First-principles data

Q: What does WC give for a (010)-oriented surface of TiVCo2Si2 (titanium vanadium cobalt silicide) (space group #11) (5.5 Å film)?
A: The vacuum work function is 4.4 eV.

Q: What does DFT-PBEsol give for a (110)-oriented surface of orthorhombic chromium(III) vanadate (space group #63) (4.6 Å film)?
A: The ionization potential is 6.5 eV.

Q: What does r2SCAN+rVV10 give for a neutral Mo vacancy in MoAl5 (space group R-3c) (48-atom cell)?
A: The density of electronic states g(E) within roughly 0.4 eV on either side of the Fermi level is 0.257 states/eV per atom.

Q: What does DFT-PBEsol give for rock-salt AlAs (space group Fm-3m)?
A: The density of electronic states g(E) within roughly 0.2 eV on either side of the Fermi level is 0.395 states/eV per atom and the average electron speed at the Fermi level is 7.486 10⁵ m/s.

Task: estimate the LDA+U result for a (010)-oriented surface of MnLi2O2F (space group #9) (4.4 Å film).
Answer: electron affinity χ 4.3 eV

Q: What does DFT-PBE give for an isolated sheet of germanium(II) telluride (GeTe)?
A: The cell parameter a is 4.246 Å, the lattice constant b is 4.373 Å, the average distance from each atom to its closest neighbor is 2.732 Å, the thickness t measured between outermost atomic centres is 3.031 Å and the mean bond length at the Te site for 3-fold coordination is 2.831 Å.

Experiment gives PdFe3 (Pm-3m) a volume of 13.91 Å³/atom (diffraction).
Task: estimate the EAM (force field) result for L12 PdFe3.
Answer: V/N 13 Å3/atom

Q: What does DFT-PBE give for Ga substituting for Al (site 1 of 2) in Hf3Zr3Al2N2 (space group Amm2) (25% Ga)?
A: The density of electronic states g(E) within roughly 0.4 eV on either side of the Fermi level is 0.534 states/eV per atom.